Computed values

Task: estimate the r2SCAN+D3(BJ)-ATM result for monoclinic calcium selenide (CaSe2) (C2/c, #15) (remark: doubtful).
Answer: orientationally averaged electronic relative permittivity ε_r,∞ 12.71 and isotropically averaged refractive index n(λ → ∞) 3.566

Q: What does r2SCAN+D4 give for triclinic KHgBiBr3Cl3 (P1, #1)?
A: The orientationally averaged electronic relative permittivity ε_r,∞ is 3.378 and the isotropically averaged refractive index n(λ → ∞) is 1.838.

Task: estimate the GGA-PBEsol result for Sc2CuAgSn2S6 (Cm) (+2% uniaxial strain along [100]) (remark: doubtful).
Answer: orientationally averaged electronic relative permittivity ε_r,∞ 12.02 and isotropically averaged refractive index n(λ → ∞) 3.467

Q: What does GGA-PBEsol give for trigonal zinc zirconium titanium nitride (Zn3ZrTi2N6) (P31m, #157)?
A: The orientationally averaged electronic relative permittivity ε_r,∞ is 10.96 and the isotropically averaged refractive index n(λ → ∞) is 3.310.

Task: estimate the GGA-PBEsol result for triclinic Na2LiH3I2ClBr3 (P1, #1).
Answer: orientationally averaged electronic relative permittivity ε_r,∞ 3.020 and isotropically averaged refractive index n(λ → ∞) 1.738

Task: estimate the DFT-LDA result for phenacite-type germanium nitride ([1-100], [11-20] shear strain component = +3.6%).
Answer: orientationally averaged electronic relative permittivity ε_r,∞ 5.001 and isotropically averaged refractive index n(λ → ∞) 2.236
Experimentally, unstrained Ge3N4 (Fd-3m) has a refractive index of 2.4 (Brillouin scattering combined with laser ultrasonics).

Task: estimate the GGA-PBEsol result for trigonal Pb5CdSe3Te3 (P3m1, #156) (remark: doubtful).
Answer: orientationally averaged electronic relative permittivity ε_r,∞ 24.85 and isotropically averaged refractive index n(λ → ∞) 4.985

Task: estimate the GGA-PBEsol result for CaZrSiGeO7 (P1).
Answer: orientationally averaged electronic relative permittivity ε_r,∞ 3.549 and isotropically averaged refractive index n(λ → ∞) 1.884

Q: What does SOGGA11 give for triclinic scandium gold oxide (Sc3AuO6) (P-1, #2)?
A: The orientationally averaged electronic relative permittivity ε_r,∞ is 5.729 and the isotropically averaged refractive index n(λ → ∞) is 2.393.

Q: What does r2SCAN+D3(BJ)-ATM give for monoclinic beryllium mercury sulfide (BeHgS2) (Cm, #8) (biaxially strained by +0.75% in the (001) plane)?
A: The orientationally averaged electronic relative permittivity ε_r,∞ is 6.694 and the isotropically averaged refractive index n(λ → ∞) is 2.587.

Q: What does r2SCAN meta-GGA give for ullmannite-type IrSbSe?
A: The orientationally averaged electronic relative permittivity ε_r,∞ is 15.90, the isotropically averaged refractive index n(λ → ∞) is 3.988 and the extraordinary minus ordinary refractive index is 0.000.

Q: What does AK13 give for Th2N2Se (P-3m1) (+2% uniaxial strain along [1-100], other dimensions held)?
A: The orientationally averaged electronic relative permittivity ε_r,∞ is 7.072 and the isotropically averaged refractive index n(λ → ∞) is 2.659.

Q: What does r2SCAN meta-GGA give for monoclinic strontium silver oxide (SrAgO2) (C2/m, #12) (under uniaxial strain of +2.4% in the [001] direction) (remark: doubtful)?
A: The orientationally averaged electronic relative permittivity ε_r,∞ is 9.069 and the isotropically averaged refractive index n(λ → ∞) is 3.011.

Q: What does GGA-PBEsol give for trigonal lithium strontium lead antimonide (Li2SrPbSb2) (P-3m1, #164) (remark: doubtful)?
A: The orientationally averaged electronic relative permittivity ε_r,∞ is 25.57 and the isotropically averaged refractive index n(λ → ∞) is 5.057.

Task: estimate the GGA-PBEsol result for Sr6Te5Se (C2/m).
Answer: orientationally averaged electronic relative permittivity ε_r,∞ 6.101 and isotropically averaged refractive index n(λ → ∞) 2.470

Task: estimate the GGA-PBEsol result for monoclinic barium copper bismuth selenide (BaCuBiSe3) (P2_1/m, #11) (remark: doubtful).
Answer: orientationally averaged electronic relative permittivity ε_r,∞ 10.15, lattice thermal conductivity (κ_xx + κ_yy + κ_zz)/3 at 300 K 0.975 W/mK, κ_l,avg (300 K, no isotope scattering) 0.977 W/mK and isotropically averaged refractive index n(λ → ∞) 3.187

Task: estimate the r2SCAN meta-GGA result for rhombohedral sodium lithium oxide (Na5LiO6) (R32, #155).
Answer: orientationally averaged electronic relative permittivity ε_r,∞ 2.470, isotropically averaged refractive index n(λ → ∞) 1.572 and extraordinary minus ordinary refractive index 0.190

Task: estimate the GGA-PBEsol result for trigonal K2SeO3 (P-3m1, #164).
Answer: orientationally averaged electronic relative permittivity ε_r,∞ 2.647, isotropically averaged refractive index n(λ → ∞) 1.627 and extraordinary minus ordinary refractive index -0.058

Q: What does GGA-PBEsol give for RbNaMg2As2 (P4mm) (remark: doubtful)?
A: The orientationally averaged electronic relative permittivity ε_r,∞ is 7.694 and the isotropically averaged refractive index n(λ → ∞) is 2.774.

Q: What does GGA-PBEsol give for triclinic H4MgCdO4 (P1, #1)?
A: The orientationally averaged electronic relative permittivity ε_r,∞ is 3.189 and the isotropically averaged refractive index n(λ → ∞) is 1.786.

Q: What does GGA-PBEsol give for rhombohedral potassium niobium sulfide (KNbS3) (R-3, #148) (remark: doubtful)?
A: The orientationally averaged electronic relative permittivity ε_r,∞ is 7.985 and the isotropically averaged refractive index n(λ → ∞) is 2.826.

Task: estimate the DFT-LDA result for rhombohedral Cs2SnTeO6 (R3, #146).
Answer: orientationally averaged electronic relative permittivity ε_r,∞ 3.222, isotropically averaged refractive index n(λ → ∞) 1.795 and extraordinary minus ordinary refractive index -0.106

Q: What does r2SCAN+D3(BJ)-ATM give for KAl2F7 (Cmmm)?
A: The orientationally averaged electronic relative permittivity ε_r,∞ is 2.060 and the isotropically averaged refractive index n(λ → ∞) is 1.435.

Q: What does BLYP give for cubic intermetallic MgTiIrGa (F-43m, #216) (remark: doubtful)?
A: The orientationally averaged electronic relative permittivity ε_r,∞ is 22.28 and the isotropically averaged refractive index n(λ → ∞) is 4.720.